Computed values

- wurtzite ZnSe in P63mc, (10-10) surface, 14.0 Å film: HSE06@PBE ionization potential 6.36 eV [measured: ZnSe (phase not stated): ionisation energy 6.82 eV (photothreshold)]
- alpha-MgCl2, 2D sheet, 3 layers: r2SCAN+D3(BJ) ionization potential 8.48 eV
- BaSrTiHfO6 in I-4, No. 82, (100) facet, 11.4 Å film: PBEsol ionization potential 6.10 eV
- MoSeTe in P-3m1, No. 164, 2D sheet, 1 layer: HSE06@PBE (remark: doubtful) ionization potential 5.60 eV
- In3PAsSb in Imm2, (100) surface, 10.9 Å film: LAK ionization potential 4.88 eV
- LaYO2I2 in Imma, sheet, 1 layer: r2SCAN+D3(BJ) ionization potential 6.68 eV
- CsI3 in Pnma, No. 62, (001) facet, 10.1 Å film: optB88-vdW ionization potential 6.12 eV
- ZrS2 in P-3m1, sheet, 1 layer: PBE+D3(BJ) ionization potential 6.39 eV [measured: ZrS2 (P-3m1): ionisation energy 6.9 eV (single crystal, (001) face, photoemission threshold)]
- 15R-ZnS in R3m, (11-20) surface, 7.6 Å film: PBEsol ionization potential 6.15 eV [measured: ZnS (phase not stated): ionisation energy 7.5 eV]
- HgZn2SeTe2 in Imm2, No. 44, (100) facet, 8.6 Å film: PBEsol ionization potential 5.20 eV
- MgAl2H8, neutral Al-site vacancy (VAl) in a sheet, 44-atom cell: r2SCAN (remark: doubtful) ionization potential 6.58 eV
- CdZnSe2 in R3m, (11-20) surface, 12.6 Å film: LDA ionization potential 5.77 eV